Crystal  Symmetry  System  Functional  Remark  Result  measured
MgSi₂  P4₂/mnm, tetragonal  -  LDA  -  V/N 22.7 Å³/atom  -
Ga₂Co₅Mn  I4/mmm, tetragonal  biaxially strained by -1% in the (110) plane  PBEsol  -  total magnetic moment per atom 1.11 μB/atom  -
Ni₃Cr  Pmmm, orthorhombic  -  r2SCAN  doubtful: it relaxed to a cell whose proportions differ from the given one's by over 8%  total magnetic moment per atom 0.58 μB/atom  -
silicon(IV) oxide  I4₁/amd, tetragonal  initial structure: anatase  r2SCAN  -  formation enthalpy -2.81 eV/atom  SiO2 (alpha, P3121): formation enthalpy -910.94 kJ/mol, or -3.1471 eV/atom (298 K)
ZnHfO3  R3c  -  r2SCAN  -  V/N 11.5 Å³/atom  -
PbMg2Se2Te  Immm  -  PBEsol  -  V/N 25.2 Å³/atom  -
CO2  P42/mnm  -  PBEsol0  -  computed band gap E_g 9.05 eV  -
germanium carbide  P3m1, trigonal  lattice parameters set to SiC values  r²SCAN+D3(BJ)  -  average electron effective mass 0.46 m₀  -
Hf₃Si₃N₈  C2, monoclinic  -  evGW@r²SCAN  -  computed direct gap E_g,dir 3.235 eV  -
Hf₂Sc₂O₇  Fd-3m, cubic  -  r2SCAN  -  average electron effective mass 0.69 m₀  -
Ga4NP2As  Pmm2  -  HSE06  doubtful  computed band gap E_g 0.32 eV  -
ordered HfSn₀.₅Ge₀.₅O₄  Cmmm, orthorhombic  -  r2SCAN  -  reciprocal of the direction-averaged inverse hole effective mass 1.738 m₀; Voigt–Reuss–Hill shear modulus 115.4 GPa; E_VRH 296.5 GPa; Poisson's ratio ν_H in the Hill approximation 0.285; v_L (polycrystal) 6.887 km s⁻¹  -
CH₃F₂NOS  P-1, triclinic  at p = 0.5 GPa  rev-vdW-DF2  -  average electron effective mass 1.02 m₀  -
ordered Cd₀.₅Zn₀.₅Se₀.₇₅Te₀.₂₅  C2, monoclinic  -  HSE06  -  smallest first-neighbour distance of zinc 2.478 Å; maximum first-shell Zn–neighbour separation r_max 2.641 Å  -
RbZn4P3  R-3m  -  r2SCAN  -  V/N 20.6 Å³/atom  RbZn4P3 (P4/mmm): volume 20.74 Å³/atom (200 K, diffraction)
FeNi9Zn2  P4/mmm  -  rSCAN  -  DOS within ~0.4 eV of E_F 0.767 states/eV per atom; DOS spin polarization near E_F -51.08 %; maximum site-projected spin moment 3.118 Bohr magnetons  -